Calculations on LiPtInPb intermetallic [F-43m] with PET-OMat-S (machine-learned potential) (remark: without LO-TO splitting) yield a highest zone-center phonon frequency of 228 cm-1.
Calculations on Al1 La1 Nb1 O6 Pb1 [F-43m] ((111) in-plane biaxial strain of +2%) with DFT (r2SCAN) yield a volume of 12.3 Å³/atom.
When Ni3Fe (Pm-3m) is measured, the C11 is 250.8 GPa (rectangular parallelepiped resonance), the C12 is 148 GPa (298 K) and the C44 is 123 GPa (rectangular parallelepiped resonance). Calculations on L12 Ni3Fe [Pm-3m] with PET-OMat-S (machine-learned potential) yield a shear modulus (Hill average) of 95.16 GPa, a Young's modulus (Hill average) of 238.5 GPa, an elastic constant C11 of 237.9 GPa, an elastic constant C12 of 122.8 GPa, an elastic constant C44 of 133.3 GPa and a Poisson's ratio (Hill average) of 0.253.
Calculations on Cu2V3S6Te [P-62m] with DFT (PBEsol) yield a volume of 15.9 Å³/atom.
Calculations on GaBNAs [P-6m2] with r2SCAN+rVV10 yield a theoretical smallest direct gap of 0.249 eV.
When unstrained AlH3 (R-3c) is measured, the optical gap is 3.72 eV (powder, UV-vis diffuse reflectance absorption edge). With GW (G₀W₀@PBE), we obtain for AlH3 [R-3c] (-2.4% biaxial strain in the (0001) plane) a theoretical smallest direct gap of 4.466 eV.
Calculations on MnRh2Lu [Fm-3m] with PET-OMat-S (machine-learned potential) yield a shear modulus (Hill average) of 58.37 GPa, a Young's modulus (Hill average) of 152.9 GPa, an elastic constant C11 of 196.9 GPa, an elastic constant C12 of 102.5 GPa, an elastic constant C44 of 67.25 GPa and a Poisson's ratio (Hill average) of 0.310.
With DFT (LDA), we obtain for sodium metatantalate [R-3] (remark: doubtful) a hole mass (harmonic mean over directions) of 2.309 m_e.
With AM05, we obtain for Mo5As4 [I4/m] a density of states within about 0.2 eV of the Fermi level of 0.454 states/eV per atom.
With WC, we obtain for CoAg intermetallic [P-6m2] (uniaxial [11-20] strain of -3%) a net magnetic moment of 0.88 μB/atom.
Calculations on InGa2N3 (indium gallium nitride) [Cm] (uniaxial [010] strain of -2%) with PW91 yield an energy relative to the unstrained cell of 3.428 meV/atom and a uniaxial stress, positive in tension of -4.189 GPa.
With DFT (LDA), we obtain for C3 Ge2 Si3 Sn2 [P3m1] (remark: doubtful: it includes the strain energy of another functional's geometry) a formation energy of 0.36 eV/atom.